Calculated properties

With PBEsol+U, we obtain for HfGeSi$_{2}$O$_{8}$ (Immm, #71) (remark: without LO-TO splitting) a highest Γ-point phonon frequency of 914 1/cm.
Calculations on MgB$_{2}$HfO$_{6}$ (R$\bar{3}$, #148) with PBEsol (remark: without LO-TO splitting) yield a highest Γ-point phonon frequency of 1226 1/cm.
With r2SCAN, we obtain for ordered Ge$_{0.75}$Si$_{0.25}$ (P$\bar{4}$m2, #115) (remark: without LO-TO splitting) a highest Γ-point phonon frequency of 403 1/cm.
Calculations on HfSiC$_{2}$ (P6$_{3}$mc, #186) with PBEsol (remark: without LO-TO splitting) yield a highest Γ-point phonon frequency of 817 1/cm.
Calculations on ordered Ga$_{0.8}$Al$_{0.2}$P (R3m, #160) with GFN1-xTB (tight binding) (remark: without LO-TO splitting) yield a highest Γ-point phonon frequency of 390 1/cm.
Calculations on TiS2 (Fd-3m) (on the lattice of SnS2) with PBEsol (remark: without LO-TO splitting) yield a highest Γ-point phonon frequency of 325 1/cm.
Calculations on ordered Sn$_{0.625}$Si$_{0.375}$ (P$\bar{4}$3m, #215) with PET-OMat-S (machine-learned potential) (remark: without LO-TO splitting) yield a highest Γ-point phonon frequency of 317 1/cm.
Calculations on ZrAlB$_{4}$ (Pmmm, #47) with PET-MAD-S 1.6 (machine-learned potential) (remark: without LO-TO splitting) yield a highest Γ-point phonon frequency of 869 1/cm.
Calculations on Mg$_{2}$AsI (R3m, #160) (-1.5% [11$\bar{2}$0] uniaxial strain) with MACE-MPA-0 (machine-learned potential) (remark: without LO-TO splitting) yield a highest Γ-point phonon frequency of 334 1/cm.
With PBEsol, we obtain for MoRuSi (F-43m) (remark: without LO-TO splitting) a highest Γ-point phonon frequency of 315 1/cm.
Calculations on R8 Si (R-3) with PBEsol (remark: without LO-TO splitting) yield a highest Γ-point phonon frequency of 483 1/cm. Experimentally, Si (diamond cubic, Fd-3m) has a highest zone-centre phonon of 520 cm⁻¹ (single crystal, micro-Raman).
Calculations on ordered Zn$_{0.5}$Hg$_{0.5}$S$_{0.5}$Te$_{0.25}$Se$_{0.25}$ (Pm, #6) with Stillinger-Weber (force field) (remark: without LO-TO splitting) yield a highest Γ-point phonon frequency of 404 1/cm.
With MACE-MPA-0 (machine-learned potential), we obtain for ordered Zn$_{0.25}$Hg$_{0.75}$S$_{0.75}$Te$_{0.25}$ (Pmm2, #25) (remark: without LO-TO splitting) a highest Γ-point phonon frequency of 204 1/cm.
Calculations on MnB$_{2}$ (P6/mmm, #191) (biaxial ε$_{∥}$ = -2.4%, (11$\bar{2}$0) plane) with PBE (remark: not the ground state; without LO-TO splitting) yield a highest Γ-point phonon frequency of 928 1/cm.
Calculations on ordered RuGe$_{0.5}$Si$_{0.5}$ (P2$_{1}$, #4) (-0.75% [010] uniaxial strain) with PET-OMat-S (machine-learned potential) (remark: without LO-TO splitting) yield a highest Γ-point phonon frequency of 410 1/cm.
Calculations on Ag3SBr (R3) (on the lattice of Ag3SI) with PET-MAD-S 1.6 (machine-learned potential) (remark: without LO-TO splitting) yield a highest Γ-point phonon frequency of 260 1/cm.